crystal, space group, system, functional, remark, result, experiment
CaSnO3, R-3, -, GGA-PBE, -, effective mass of electrons 0.38 m0, -
PtNi3Ge4, Pmc21, +3% uniaxial strain along [100], LDA, -, theoretical band gap Eg 0.00 eV, -
PZT 50/50, P4/mmm, -, MACE-MPA-0+D3(BJ) (machine-learned potential), -, mean atomic volume 13.5 Å^3/atom, -
Ga2NP, R3m, -, GGA-PBE, -, formation energy -0.25 eV per atom, -
V6GeSi, Pm-3, -, GGA-PBE, doubtful: it includes the strain energy of another functional's geometry, formation energy -0.39 eV per atom, -
KBiTi2O6, Fm-3m, at 8 GPa, r²SCAN, -, lattice constant a 7.685 Å; D_calc 6.436 g/cm³; mean nearest-neighbour distance 2.080 Å; d_min(K–first shell) 2.717 Å; longest K bond length in the first coordination shell 2.717 Å; ΔV/V -3.717 %, "K0.5Bi0.5TiO3 (alloy, tetragonal, P4mm) at ambient pressure: density 5.77 g/cm³ (ceramic, 298 K, X-ray density, powder XRD Rietveld)"
wurtzite aluminum nitride, -, "+1.5% biaxial strain in the (0001) plane, other dimensions held", GGA-PBEsol, without LO-TO splitting, top zone-centre optical mode 693 1/cm, "AlN (F-43m): highest zone-centre phonon 646 cm⁻¹ (film, infrared spectroscopic ellipsometry)"
Ta3CN2, Amm2, +0.8% uniaxial strain along [100], GGA-PBE, "doubtful: the average over energy may be far from the value at the Fermi level itself, and can even change the other way", DOS within ~0.2 eV of EF 0.224 states/eV per atom, -
InAl2As3, P3m1, +2.4% uniaxial strain along [0001], SevenNet-l3i5 (machine-learned potential), without LO-TO splitting, top zone-centre optical mode 331 1/cm, -
HfVO4, Pc, no spin, GGA-PBEsol, doubtful, DOS within ~0.4 eV of EF 0.571 states/eV per atom, -
GaAlP2, P-4m2, +1% biaxial strain in the (001) plane, revPBE, -, strain energy 1.630 meV atom⁻¹; half-trace of the in-plane stress tensor (compression negative) 1.240 GPa, -
1T-PtSe2, P-3m1, -, GGA-PBE, -, DOS within ~0.2 eV of EF 0.239 states/eV per atom; mean Fermi velocity ⟨vF⟩ 4.735 10⁵ m/s, -
CoNi3Si8, C2/m, +1% uniaxial strain along [010], GFN1-xTB (tight binding), -, mean atomic volume 14.6 Å^3/atom, -
GeSc2SeTe3, Imm2, +1.5% uniaxial strain along [001], GGA-PBEsol, -, longest Ge bond length in the first coordination shell 3.259 Å; mean strain normal to the load axis -0.159 %, -
sodium bismuthate, R3c, on the lattice of NaNbO3, LDA, doubtful, mean nearest-neighbour distance 2.044 Å; mean bond length between the Bi site and its 6 nearest neighbours 2.058 Å, -
Na2ZnSiO4, Pc, -, GGA-PBE, -, effective mass of electrons 0.42 m0, -